compound	space group	case	functional	result	experiment
Hf2SeS3	Pm, No. 6	-	r2SCAN+D3(BJ)	ρ_calc 6.297 g/cm3; average nearest-neighbour interatomic distance 2.558 Å; lattice parameter a 6.335 Å; lattice constant b 3.665 Å; cell parameter along the c axis 12.27 Å; ∠(a, c) of the conventional cell 99.89 deg	-
YZrB4	P6/mmm	(11-20) surface, 9.6 Å film	SG4	near-Fermi-level density of states (DOS, window half-width ≈ 0.2 eV) 0.364 states/eV per atom	-
ZrRhGa	P-62m	(10-10) surface, 6.2 Å film	HSE12s	theoretical electronic band gap 0.00 eV	-
Ag3Cu2Al3	R3m, No. 160	(11-20) face, 7.1 Å thin film	HSE	theoretical electronic band gap 0.00 eV	-
Mg2CuNiGe2	Ibam, No. 72	(010) face, 6.2 Å thin film	HSE	WF 3.66 eV	-
MgZrZn2	Fm-3m	(110) surface, 6.9 Å film	GGA-PBEsol	near-Fermi-level density of states (DOS, window half-width ≈ 0.2 eV) 0.607 states/eV per atom	-
MgV4O10	P-1, No. 2	neutral O-site vacancy (site 3 of 5), 30-atom supercell	r²SCAN	theoretical gap between the highest occupied and lowest unoccupied levels 0.469 eV	-
FrRb2Br3	P-3m1	-	GGA-PBEsol	directionally averaged hole effective mass (harmonic mean) 1.490 mₑ; G_VRH 6.28 GPa; isotropic Young's modulus in the Voigt–Reuss–Hill (VRH) scheme 16.25 GPa; elastic modulus C11 20.89 GPa; elastic modulus C12 7.38 GPa	-
Sc2SbBi	Pbcm, No. 57	Ge replacing Bi, site fraction 1/8	r²SCAN	substitution energy 0.56 eV	-
ScPt7	Fm-3m, No. 225	neutral Pt-site vacancy (next to 10 Pt and 2 Sc), 32-atom supercell	HISS	near-Fermi-level density of states (DOS, window half-width ≈ 0.4 eV) 0.644 states/eV per atom	-
CdCl2-type cadmium(II) bromide	R-3m, No. 166	isolated sheet, 1-layer-thick film	PBEsol+D3	theoretical direct gap Eg,dir 3.336 eV	bulk CdBr2 (R-3m): optical gap = 4.96 eV (lowest exciton absorption band)
Ti2Mo2S7Te	P3m1	In substituting for Ti (3-fold site), 1 in 8	rVV10	near-Fermi-level density of states (DOS, window half-width ≈ 0.4 eV) 0.337 states/eV per atom; spin polarisation in the vicinity of the Fermi level 3.74 %; total spin magnetic moment of the cell 1.262 μ_B; maximum local spin moment 0.253 μ_B	-